Computed values

MgSO$_{4}$ in I4$_{1}$/amd
functional: HSE06
calculated min. direct gap: 7.94 eV
calculated band gap including spin-orbit coupling: 7.94 eV

Na$_{6}$HgF$_{8}$ in Fm-3m
functional: HSE06
calculated min. direct gap: 5.00 eV
calculated band gap including spin-orbit coupling: 4.91 eV
calculated spin-orbit-corrected direct band-gap energy: 4.91 eV

CuMg$_{2}$IrO$_{6}$ in P2$_{1}$/c
functional: HSE06
calculated min. direct gap: 0.56 eV

C20H18N2O2S2 in P-1
functional: r2SCAN+rVV10
calculated min. direct gap: 1.40 eV

SrCaCdBiAs in Cmc2$_{1}$
functional: HSE06
calculated min. direct gap: 0.76 eV
calculated band gap including spin-orbit coupling: 0.40 eV
calculated spin-orbit-corrected direct band-gap energy: 0.40 eV

KCeAgTe3 in P21/m
functional: r2SCAN+rVV10
calculated min. direct gap: 0.25 eV
calculated band gap including spin-orbit coupling: 0.15 eV

K$_{2}$Al$_{2}$Sb$_{3}$ in P2$_{1}$/c
functional: HSE06
calculated min. direct gap: 1.71 eV
calculated band gap including spin-orbit coupling: 1.33 eV
calculated spin-orbit-corrected direct band-gap energy: 1.57 eV

Cs$_{2}$SnI$_{5}$Br in I4mm
functional: HSE06
calculated min. direct gap: 0.88 eV
calculated band gap including spin-orbit coupling: 0.75 eV
calculated spin-orbit-corrected direct band-gap energy: 0.75 eV
measured: Cs2SnI5Br (alloy, Fm-3m): band gap 1.38 eV (film, optical absorption edge)

C11H11FN2O in P21
functional: HSE06
calculated min. direct gap: 5.02 eV
calculated band gap including spin-orbit coupling: 4.97 eV

V$_{3}$O$_{5}$F in P2$_{1}$
functional: HSE06
calculated min. direct gap: 1.29 eV

Li$_{2}$Sc$_{2}$Pd$_{2}$PbSn in P-4m2
functional: HSE06
calculated min. direct gap: 0.67 eV
calculated band gap including spin-orbit coupling: 0.53 eV
calculated spin-orbit-corrected direct band-gap energy: 0.64 eV

C$_{24}$H$_{20}$AsI in I-4
functional: r2SCAN+rVV10
calculated min. direct gap: 2.44 eV
calculated band gap including spin-orbit coupling: 2.18 eV

V$_{4}$O$_{7}$F$_{5}$ in P1
functional: HSE06
calculated min. direct gap: 2.46 eV

PbO in P6$_{3}$mc
functional: HSE06
calculated min. direct gap: 2.82 eV
calculated band gap including spin-orbit coupling: 2.36 eV
calculated spin-orbit-corrected direct band-gap energy: 2.80 eV
measured: PbO (P4/nmm): smallest direct gap 2.84 eV (300 K, optical absorption); PbO (α-PbO litharge, tetragonal, P4/nmm): band gap 1.92 eV

ZnZr(SO$_{4}$)$_{3}$ in R3c
functional: HSE06
calculated min. direct gap: 5.93 eV
calculated band gap including spin-orbit coupling: 5.91 eV

GeHF5 in Cc
functional: HSE06
calculated min. direct gap: 7.94 eV
calculated band gap including spin-orbit coupling: 7.94 eV

K2CuCr2O8·2H2O in P-1
functional: r2SCAN+U
calculated min. direct gap: 2.39 eV

W$_{3}$Te$_{2}$Se$_{2}$S$_{2}$ in P3m1
functional: HSE06
calculated min. direct gap: 0.29 eV
calculated band gap including spin-orbit coupling: 0.00 eV

InIrSe$_{3}$ in R-3
functional: HSE06
calculated min. direct gap: 1.28 eV
calculated band gap including spin-orbit coupling: 1.25 eV
calculated spin-orbit-corrected direct band-gap energy: 1.27 eV

Li5CrO4 in P2/m
functional: r2SCAN+U
calculated min. direct gap: 3.40 eV

NaGaSiSe$_{4}$ in Cmcm
functional: r2SCAN+rVV10
calculated min. direct gap: 1.47 eV

TlAg$_{3}$ZrTe$_{4}$ in P-43m
functional: HSE06
calculated min. direct gap: 2.59 eV
calculated band gap including spin-orbit coupling: 2.00 eV
calculated spin-orbit-corrected direct band-gap energy: 2.43 eV

RbNpSbO6 in Imma
functional: HSE06
calculated min. direct gap: 2.96 eV

K3YBi2S6 in C2/m
functional: HSE06
calculated min. direct gap: 2.84 eV
calculated band gap including spin-orbit coupling: 2.22 eV
calculated spin-orbit-corrected direct band-gap energy: 2.22 eV